Simulation summary

Crystal & Space group & Functional & Result & expt. \\
\hline
LiPO3 & Pbcm, No. 57 & HSE06 & calculated lowest direct bandgap 7.86 eV & - \\
BaTiO2F & P4/mmm, No. 123 & PBE & mean atomic volume 14 Å^3/atom & - \\
Na5CuO2S & P4/mmm, No. 123 & r²SCAN & mean atomic volume 18 Å^3/atom & volume 18.84 Å³/atom (diffraction) \\
Rb2(OH)2·H2O & Cm & r²SCAN+rVV10 & ΔEf -1.4 eV atom⁻¹ & - \\